Q: What does PBEsol give for 3R-calcium digermanide?
A: The volume is 23.4 Å³/atom.

In experiments on unstrained BaSi2 (P-3m1), the volume is 25.20 Å³/atom (diffraction).
Task: estimate the CHGNet 0.3.0 (machine-learned potential) result for trigonal barium disilicide in P-3m1 (-3% uniaxial strain along [1-100]).
Answer: volume 25.7 Å³/atom

Task: estimate the r2SCAN+D3(BJ) result for Hf₂OZr in Cc (+1% biaxial strain in the (001) plane).
Answer: volume 17.4 Å³/atom

Task: estimate the r2SCAN result for Hf₂O₉SnSr₃ in P4/mmm (at 1.5 GPa).
Answer: volume 13.6 Å³/atom

Task: estimate the r2SCAN result for CdSe₇Zn₆ in R3m (-0.75% biaxial strain in the (0001) plane).
Answer: volume 23.3 Å³/atom

Q: What does HSE06 give for BGaN₂ in P-4m2 (-1% uniaxial strain along [110])?
A: The volume is 8.3 Å³/atom.

Task: estimate the vdW-DF3-opt2 result for AgGeRh₂ in Fm-3m.
Answer: volume 14.6 Å³/atom

Q: What does MEAM (force field) give for Cu₃Ni₂ in Immm?
A: The volume is 11.4 Å³/atom.

Task: estimate the PBEsol result for CePtPO in P4/nmm.
Answer: volume 15.7 Å³/atom

Experimentally, unstrained Al4SiC4 (P63mc) has a volume of 11.20 Å³/atom (298 K, diffraction).
Task: estimate the r2SCAN-L result for Al4SiC4 in P63mc (-2% biaxial strain in the (0001) plane).
Answer: volume 10.8 Å³/atom

Task: estimate the PBEsol result for Ga2Sc3N5 in C2/m (+1% biaxial strain in the (010) plane).
Answer: volume 10.7 Å³/atom

Experimentally, C13H6F3I2N (P212121) has a volume of 13.91 Å³/atom (120 K, diffraction).
Task: estimate the PET-OMAD-S+D3(BJ) (machine-learned potential) result for C₁₃H₆F₃I₂N in P2₁2₁2₁ (remark: doubtful: it relaxed to a cell whose proportions differ from the given one's by over 8%).
Answer: volume 12.8 Å³/atom

Task: estimate the r2SCAN result for Hf₁₂STe₃ in P1.
Answer: volume 21.2 Å³/atom

Q: What does r2SCAN give for Mg₃N₄PbSr in P1 (Cm order with 36% unlike pairs)?
A: The volume is 14.6 Å³/atom.

Task: estimate the optB86b-vdW result for CaSSeY in R3m.
Answer: volume 22.9 Å³/atom

As measured, C7H3ClN2O2 (P-1) at ambient pressure has a volume of 12.91 Å³/atom (294 K, diffraction).
Q: What does PET-MAD-S 1.6+D3(BJ) (machine-learned potential) give for C₇H₃ClN₂O₂ in P-1 (at 6 GPa)?
A: The volume is 9.8 Å³/atom.

Task: estimate the PBEsol result for CMo₂Zn₂ in P6₃/mmc.
Answer: volume 14.2 Å³/atom

Task: estimate the PBEsol result for AgAu₆Ta in C2/m.
Answer: volume 16.9 Å³/atom

In the lab, unstrained TiO2 (I41/amd) shows a volume of 11.36 Å³/atom (diffraction).
Q: What does PBEsol give for anatase titanium dioxide in I4₁/amd (-1% uniaxial strain along [100])?
A: The volume is 11.4 Å³/atom.

Q: What does PET-MAD-S 1.6 (machine-learned potential) give for Ir₃Pd₅ in C2/c?
A: The volume is 14.6 Å³/atom.

Q: What does MACE-MPA-0 (machine-learned potential) give for CrCuGa₂Ir₂Ti₂ in P-4m2 (P-4m2 order with 67% unlike pairs)?
A: The volume is 14.2 Å³/atom.

Task: estimate the LAK result for AgCo₂Nb in Pm-3m.
Answer: volume 14.7 Å³/atom

Q: What does LDA give for Pb3CdSe4 in Amm2?
A: The volume is 25.6 Å³/atom.

Task: estimate the optB88-vdW result for AuCu₈Pd₅ in Amm2 (at 5 GPa).
Answer: volume 13.2 Å³/atom